Measurements on unstrained PbTiO3 (P4mm) find an electronic permittivity of 6.25. Measurements on unstrained PbTiO3 (tetragonal, P4mm) find a refractive index of 2.75 (at 589 nm).
Q: What does DFT-PBE give for tetragonal PbTiO3 (space group P4mm) (-1.2% biaxial strain in the (100) plane)?
A: The lowest ω$_{opt}$(Γ) (< 0 if imaginary) is 95.38 cm⁻¹, the mean clamped-ion dielectric constant is 6.250 and the static refractive index n(0) averaged over directions is 2.500.

Task: estimate the LAK result for orthorhombic CoTiSi (space group Pnma) (remark: doubtful: the average over energy may be far from the value at the Fermi level itself, and can even change the other way).
Answer: near-Fermi-level density of states (DOS, window half-width ≈ 0.4 eV) 0.694 states/eV per atom

Q: What does DFT-r2SCAN give for tetragonal InSc$_{2}$N$_{3}$ (space group I4/mmm) (under uniaxial strain of +1.5% in the [110] direction, other dimensions fixed)?
A: The strain-induced change in total energy is 2.573 meV per atom and the uniaxial stress σ (positive in tension) is 4.944 GPa.

Task: estimate the DFT-PBEsol result for corundum-type In2O3 (space group R-3c) (-0.8% biaxial strain in the (0001) plane) (remark: doubtful).
Answer: hole effective mass (harmonic mean over directions) 1.605 m_e

In experiments on unstrained Fe0.6Ni0.4 (alloy, Fm-3m), the saturation moment per atom is 1.8 μB (experimental value quoted from Swartzendruber et al.).
Task: estimate the DFT-r2SCAN result for Fe3Ni2 (space group C2/m) (+2.4% biaxial strain in the (100) plane).
Answer: net spin moment 1.9 μ_B/atom

Task: estimate the DFT-PBE result for orthorhombic WTa$_{5}$C$_{6}$ (space group Cmmm) (-1.5% uniaxial deformation along [001]).
Answer: near-Fermi-level density of states (DOS, window half-width ≈ 0.4 eV) 0.344 states/eV per atom and uniaxial stress σ (positive in tension) -12.58 GPa

Task: estimate the DFT-PBEsol result for PbFCl-type ZrOS (+3% uniaxial deformation along [110]).
Answer: mean transverse normal strain -0.746 %

Task: estimate the DFT-PBEsol result for a sheet of TiCdCl$_{6}$.
Answer: unit-cell parameter a 6.390 angstrom, mean distance to the closest neighbouring atom 2.378 angstrom, thickness t measured between outermost atomic centres 2.776 angstrom, shortest Cd nearest-neighbour distance 2.602 angstrom and first-shell Cd bond distance (max.) 2.602 angstrom

Task: estimate the DFT-PBEsol result for cubic PrO$_{2}$ (P = 4 GPa).
Answer: lowest ω$_{opt}$(Γ) (< 0 if imaginary) 306.7 cm⁻¹

Task: estimate the rSCAN result for a sheet of ordered Sb$_{2}$Se$_{1.5}$Te$_{1.5}$.
Answer: E$_{vac}$ − E$_{CBM}$ 4.9 eV

Q: What does DFT-PBEsol give for hexagonal Re$_{2}$Hf (space group P6$_{3}$/mmc) ((0001) in-plane biaxial strain of +1.5%, no out-of-plane cell relaxation)?
A: The near-Fermi-level density of states (DOS, window half-width ≈ 0.4 eV) is 0.878 states/eV per atom, the strain-induced change in total energy is 14.45 meV per atom and the mean biaxial stress (tension positive) is 8.825 GPa.

Task: estimate the DFT-PBEsol result for a sheet of ordered GeS$_{0.5}$Se$_{0.5}$.
Answer: unit-cell parameter a 3.845 angstrom, length of lattice vector b 4.063 angstrom, mean distance to the closest neighbouring atom 2.439 angstrom and thickness t measured between outermost atomic centres 2.486 angstrom

Task: estimate the rigid-ion Morse (force field) result for rhombohedral SnMg$_{2}$GeO$_{6}$ (space group R3).
Answer: elastic modulus C$_{44}$ 57.78 GPa, ν$_{H}$ 0.294, longitudinal sound velocity v$_{l}$ (polycrystalline) 7.188 km s⁻¹, isotropic aggregate V$_{S}$ 3.885 km s⁻¹ and Debye temperature from elastic constants 586.5 K

Task: estimate the GFN1-xTB (tight binding) result for monoclinic Ge$_{7}$C (space group C2/m).
Answer: near-Fermi-level density of states (DOS, window half-width ≈ 0.4 eV) 0.103 states/eV per atom, Hill-averaged shear modulus G$_{H}$ 37.36 GPa, VRH-averaged elastic modulus E 96.85 GPa, ν$_{H}$ 0.296, calculated Vickers hardness (empirical relation) 5.641 GPa and longitudinal sound velocity v$_{l}$ (polycrystalline) 5.028 km s⁻¹

Q: What does rev-vdW-DF2 give for Mo2SeTe3 (space group P3m1) (at 1 GPa)?
A: The volume per atom is 23 Å³/atom.

When ZnS (8-layer polytype, P63mc) is measured, the volume is 19.71 Å³/atom (diffraction).
Q: What does DFT-PBE give for tetragonal ZnS (space group P4$_{2}$/mnm)?
A: The volume per atom is 21 Å³/atom.